Task: estimate the r²SCAN+rVV10 result for Pd5Cl14 (#2).
Answer: energy of formation -0.7 eV/atom

Task: estimate the r²SCAN+rVV10 result for Na2Mg7C18Cl16 (#164).
Answer: volume 17 Å³/atom

Task: estimate the r²SCANh result for Lu2AgTaO6 (R3).
Answer: volume 14 Å³/atom

Q: What does r2SCAN give for Rb2Pt3S4 (#70)?
A: The density is 6.43 g/cm³, the energy above competing phases is -3 meV/atom and the cohesive energy is 4.23 eV/atom.

Task: estimate the r2SCAN result for MgIrGe (#129).
Answer: energy of formation -0.5 eV/atom

Task: estimate the r2SCAN result for MgZn3Te4 (I-42m).
Answer: energy of formation -0.7 eV/atom

Q: What does r2SCAN give for VCo2Zn (Fm-3m)?
A: The bulk modulus is 187 GPa.

Task: estimate the PBE result for Gd6C2O5 (#12).
Answer: density 8.01 g/cm³, energy above competing phases 42 meV/atom, cohesive energy 6.41 eV/atom and states at Fermi level 0.03 per eV per atom

Q: What does PBE give for LuTiTaO6 (Cc)?
A: The volume is 12 Å³/atom.

Task: estimate the r2SCAN result for LiGdPd2S4 (#131).
Answer: volume 19 Å³/atom

Q: What does r2SCAN give for UON (#62)?
A: The energy of formation is -2.4 eV/atom.

Q: What does rev-vdW-DF2 give for Ta2Se (#129)?
A: The volume is 19 Å³/atom.
In the lab, it shows a volume of 18.67 Å³/atom (diffraction).

Task: estimate the r2SCAN result for VBeB4 (#51).
Answer: largest atomic moment 0.81 μB, magnetisation 0.00 T, size of the spin polarisation at Fermi level 0.0 % and lead of parallel spins over the best other order -64.9 meV per magnetic atom

Task: estimate the PBEsol result for Na3MoRh2As3 (#11).
Answer: volume 19 Å³/atom

Task: estimate the HSE06 result for Na2O2 (Pa-3).
Answer: calculated band gap 4.7 eV

Q: What does r²SCAN+U give for MnAsO4 (C2/c)?
A: The density is 4.54 g/cm³ and the energy above competing phases is 4 meV/atom.